First-principles data

With DFT-r2SCAN, we obtain for TaCo2Al (space group No. 123) (FM ordering) a magnetic moment per atom of 0.50 Bohr magnetons per atom. When TaCo2Al (phase not stated) is measured, the saturation moment per atom is 0.375 μB (at 4.2 or 5 K).
Calculations on Hf2Ge (space group No. 140) ((001) biaxial strain, ε∥ = +2%, ε⊥ = 0) with DFT-PBE (remark: doubtful) yield a strain energy Es of 14.59 meV atom⁻¹.
With DFT-PBEsol, we obtain for Co5Ni2SiGe3 (space group P-6m2) (at 6 GPa) a mean atomic volume of 11.3 Å3/atom.
With DFT (LDA), we obtain for a nanosheet of CuI an ionization potential of 4.63 eV.
Calculations on CaO with optB88-vdW yield a mean atomic volume of 14.0 Å3/atom. In the lab, CaO (Fm-3m) shows a volume of 13.92 Å³/atom (300 K, diffraction).
Calculations on Al4Sb3As (space group No. 215) with DFT-r2SCAN yield a calculated smallest direct gap of 1.290 eV.
With DFT-r2SCAN, we obtain for a nanosheet of As6SSe4Te4 a calculated smallest direct gap of 1.328 eV.
Calculations on 4H diamond (C) (space group No. 194) (+0.8% strain applied along the [0001] axis) with PET-OMat-S (machine-learned potential) yield a mean atomic volume of 5.8 Å3/atom. As measured, unstrained C (Fd-3m) has a volume of 5.67 Å³/atom (303 K, diffraction).
With SevenNet-l3i5 (machine-learned potential), we obtain for L10 NiFe (-1.5% (100) biaxial strain) a strain energy Es of 5.587 meV atom⁻¹ and an average of the two in-plane principal stresses (tension taken as positive) of -5.247 GPa.
Calculations on CdI2-type SnSe2 with PET-MAD-S 1.6+D3(BJ) (machine-learned potential) (remark: without LO-TO splitting) yield a highest-frequency Γ mode without LO–TO splitting of 252 cm⁻¹.
With DFT-PBE, we obtain for LaYTaNbO8 (space group No. 3) (-0.75% (001) biaxial strain) a mean atomic volume of 13.2 Å3/atom.
Calculations on Cd2Sn2S3Te (space group P3m1) with PET-OMat-S (machine-learned potential) yield a mean atomic volume of 31.0 Å3/atom.
Calculations on wurtzite CdS (space group No. 186) with AM05 yield a lowest optical phonon frequency at Γ (imaginary shown as negative) of 46.81 cm⁻¹.
With DFT-PBEsol, we obtain for Cd2LaTaN4 (space group No. 119) (under 3 GPa) an electronic DOS in a window of about ±0.2 eV centered on the Fermi energy of 0.069 states/eV per atom.
With PBE+D2, we obtain for AlB3N4 (space group No. 44) (remark: doubtful: it includes the strain energy of another functional's geometry) an E_form of -0.83 eV atom⁻¹.
With SevenNet-0 (machine-learned potential), we obtain for Ag2Te (space group No. 64) a mean atomic volume of 24.5 Å3/atom. Experiment gives Ag2Te (P21/c) a volume of 22.58 Å³/atom (295 K, diffraction).
With DFT-PBE, we obtain for Ga2InN3 (space group P-3m1) (-2% uniaxial strain along [11-20]) a lattice parameter along the a axis of 3.134 Å, a length of lattice vector c of 7.710 Å, a ρ of 7.621 g/cm³, an average distance from each atom to its closest neighbor of 2.155 Å, a minimum first-shell distance around In of 2.301 Å and a first-shell In bond distance (max.) of 2.303 Å.
With DFT (LDA), we obtain for half-Heusler HfPtGe (space group No. 216) a ρ of 13.26 g/cm³, an average distance from each atom to its closest neighbor of 2.628 Å, a lattice parameter along the a axis of 6.068 Å and an average distance from the Hf site to its 4 nearest neighbors of 2.628 Å.
Calculations on Cd2VAsO7 (space group No. 12) (strained +5.4% in shear between [100] and [010]) with DFT (LDA) (remark: doubtful: the k-points may have missed a band edge, or a crossing of bands) yield a hole conductivity effective mass (directional harmonic mean) of 1.993 mₑ.
With PBE0, we obtain for HfTiSn3S5Se5 (space group No. 156) a calculated E_gap of 1.44 eV.
With WC, we obtain for PdAg2Cu3Sn2 (space group Pm) a calculated E_gap of 0.00 eV.
Calculations on monoclinic Na2CO3 (-2.4% (001) biaxial strain) with rSCAN yield a calculated E_gap of 4.49 eV.
With rSCAN, we obtain for Li3FeN2 (space group No. 72) a calculated E_gap of 0.00 eV.
With DFT-PBEsol, we obtain for KGdO2 (space group R-3m) a magnetic moment per atom of 1.75 Bohr magnetons per atom.